Relaxed structures from a DFT study of Ge on Sb's site in Sb2Se3 (Pnma)

They can include metastable forms and reference structures, such as a clean host or a free molecule. Learned potentials proposed many of the starting structures, and made any amorphous part.

A periodic cell (GeSb23Se36, charge +1), relaxed in r2SCAN+rVV10:
60
Lattice="0 0 -11.609 0 -11.9659 0 -12.0115 0 0" pbc="T T T"
Sb -4.249 -8.937 -11.19
Sb -4.237 -4.948 -11.188
Sb -4.188 -0.947 -11.158
Se -10.478 -9.038 -10.982
Se -10.481 -4.999 -10.962
Se -11.808 -0.657 -10.56
Se -6.614 -8.943 -10.099
Se -6.611 -4.942 -10.105
Se -6.56 -0.971 -10.099
Sb -11.698 -7.016 -9.73
Se -3.411 -10.927 -9.385
Ge -11.113 -10.693 -9.372
Se -3.458 -6.94 -9.376
Sb -11.82 -3.11 -9.363
Se -3.408 -2.956 -9.359
Se -9.223 -11.143 -8.056
Se -9.482 -7.008 -8.11
Se -9.538 -3.001 -8.061
Sb -5.58 -10.908 -7.824
Se -0.459 -9.418 -7.759
Sb -5.611 -6.925 -7.79
Sb -5.582 -2.925 -7.806
Se -0.659 -5.043 -7.269
Se -0.659 -1.079 -7.153
Sb -10.176 -9.047 -6.385
Se -4.45 -8.917 -6.438
Se -4.461 -4.931 -6.407
Se -4.453 -0.931 -6.398
Sb -10.253 -5.133 -6.255
Sb -10.266 -1.167 -6.122
Sb -1.728 -3.027 -5.395
Sb -1.763 -11.059 -5.331
Sb -1.858 -6.91 -5.297
Se -7.546 -10.954 -5.17
Se -7.557 -6.999 -5.183
Se -7.556 -2.998 -5.207
Se -11.37 -7.131 -4.543
Se -11.378 -10.96 -4.312
Se -11.359 -3.053 -4.289
Sb -6.377 -8.981 -3.819
Sb -6.39 -4.989 -3.82
Sb -6.431 -1.008 -3.817
Se -2.552 -8.92 -3.561
Se -2.509 -1.011 -3.562
Se -2.443 -5.061 -3.492
Se -8.537 -8.953 -2.23
Se -8.545 -4.96 -2.226
Se -8.589 -0.966 -2.208
Sb -0.377 -8.9 -2.087
Sb -0.311 -0.868 -2.09
Sb -0.201 -4.99 -1.845
Se -5.373 -10.947 -1.485
Se -5.348 -6.93 -1.501
Se -5.381 -2.955 -1.513
Se -1.553 -10.825 -0.787
Se -1.42 -2.979 -0.683
Se -1.496 -6.94 -0.57
Sb -7.744 -10.928 -0.429
Sb -7.72 -6.949 -0.424
Sb -7.737 -2.977 -0.424

A periodic cell (GeSb23Se36, charge +1), relaxed in r2SCAN+rVV10:
60
Lattice="0 0 -11.609 0 -11.9659 0 -12.0115 0 0" pbc="T T T"
Sb -4.263 -4.917 -11.218
Sb -4.223 -0.939 -11.156
Se -11.182 -9.618 -11.079
Sb -4.238 -8.904 -11.137
Se -10.577 -5.141 -10.936
Se -10.444 -1.145 -10.915
Se -6.598 -8.919 -10.063
Se -6.619 -4.917 -10.104
Se -6.603 -0.924 -10.122
Sb -11.759 -3.089 -9.772
Sb -11.947 -7.021 -9.509
Se -3.449 -6.915 -9.366
Se -3.436 -2.911 -9.379
Ge -11.689 -11.429 -9.311
Se -3.396 -10.913 -9.345
Se -9.592 -7.152 -8.23
Se -9.536 -11.027 -8.088
Se -9.544 -3.047 -8.117
Sb -5.58 -10.882 -7.807
Sb -5.625 -6.887 -7.765
Sb -5.588 -2.901 -7.772
Se -0.693 -5.075 -7.394
Se -0.706 -9.03 -7.264
Se -0.673 -1.11 -7.173
Se -4.47 -8.876 -6.402
Sb -10.258 -5.045 -6.447
Se -4.438 -4.889 -6.409
Se -4.431 -0.91 -6.383
Sb -10.276 -9.076 -6.324
Sb -10.259 -1.103 -6.247
Sb -1.724 -11.06 -5.353
Sb -1.775 -7.011 -5.422
Se -7.556 -10.948 -5.196
Se -7.591 -6.941 -5.228
Se -7.552 -2.967 -5.191
Sb -1.764 -2.97 -5.152
Se -11.394 -6.941 -4.369
Se -11.335 -10.999 -4.304
Se -11.301 -3.081 -4.309
Sb -6.444 -8.945 -3.833
Sb -6.41 -4.965 -3.837
Sb -6.36 -0.961 -3.848
Se -2.523 -9.009 -3.576
Se -2.492 -4.998 -3.48
Se -2.389 -0.952 -3.37
Sb -0.235 -8.722 -2.362
Se -8.599 -8.896 -2.232
Se -8.559 -4.943 -2.219
Se -8.529 -0.938 -2.237
Sb -0.296 -4.973 -1.936
Sb -0.046 -1.021 -1.932
Se -5.389 -10.888 -1.535
Se -5.37 -6.921 -1.471
Se -5.343 -2.926 -1.504
Se -1.525 -6.959 -0.713
Se -1.449 -2.919 -0.626
Sb -7.748 -10.902 -0.463
Se -1.046 -10.676 -0.52
Sb -7.743 -6.889 -0.421
Sb -7.722 -2.919 -0.417
